{"formula": "gamma-indium(II) selenide", "sg": "#160", "case": "two-dimensional structure, layer count 3", "xc": "HSE06", "calculated smallest direct gap [eV]": 1.516, "measured": "bulk InSe (rhombohedral, R3m): smallest direct gap 1.35 eV"}
{"formula": "GeBi2Te4", "sg": "R-3m", "case": "sheet, 2 layers", "xc": "HSE03", "calculated smallest direct gap [eV]": 0.886, "measured": "bulk GeBi2Te4 (R-3m): band gap 0.2 eV (0 K)"}
{"formula": "lithium metagallate (100)", "sg": "#33", "case": "8.1 Å thick layer", "xc": "HSE06", "calculated smallest direct gap [eV]": 3.608, "measured": "bulk LiGaO2 (orthorhombic, Pna21): band gap 5.6 eV"}
{"formula": "rutile SnO2", "sg": "P42/mnm", "case": "(110) surface, 10.2 Å film", "xc": "revPBE+D3(BJ)", "calculated smallest direct gap [eV]": 0.753, "measured": "bulk SnO2 (rutile, P42/mnm): band gap 3.59 eV (direct forbidden)"}
{"formula": "gallium aluminum phosphide Ga4AlP5", "sg": "#44", "case": "(100) facet, 5.8 Å thick layer", "xc": "r2SCAN+D3(BJ)", "calculated smallest direct gap [eV]": 0.971}
{"formula": "silicon(IV) oxide", "sg": "#82", "xc": "PBE0@PBE", "calculated smallest direct gap [eV]": 8.212, "measured": "SiO2 (P42/mnm): optical gap 8.75 eV (single crystal, 290 K, optical absorption threshold)"}
{"formula": "carborundum (100)", "sg": "#12", "case": "14.9 Å thick layer", "xc": "r²SCAN", "calculated smallest direct gap [eV]": 1.042, "measured": "bulk SiC (3C, F-43m): smallest direct gap 6.0 eV (298 K)"}
{"formula": "SnS2", "sg": "Fd-3m", "case": "(001) surface, 10.6 Å film", "xc": "PBE0@PBE", "calculated smallest direct gap [eV]": 2.484, "measured": "bulk SnS2 (CdI2 type, P-3m1): smallest direct gap 2.88 eV (single crystal, forbidden direct transitions, optical absorption)"}
{"formula": "ScInN2", "sg": "P4/mmm", "case": "(110) surface, 6.8 Å film", "xc": "HSE06", "calculated smallest direct gap [eV]": 1.596}
{"formula": "CsCl-type caesium iodide", "sg": "#221", "xc": "PBE0@PBE", "calculated smallest direct gap [eV]": 5.786, "measured": "band gap 6.2 eV"}
{"formula": "diindium trisulfide (11-20)", "sg": "#148", "case": "12.9 Å thick layer", "xc": "HSE06", "calculated smallest direct gap [eV]": 2.053, "measured": "bulk In2S3 (β, I41/amd): smallest direct gap 2.0 eV (300 K, optical)"}
{"formula": "yttrium protactinium oxide YPaO4", "sg": "#141", "xc": "r2SCAN0", "calculated smallest direct gap [eV]": 5.765}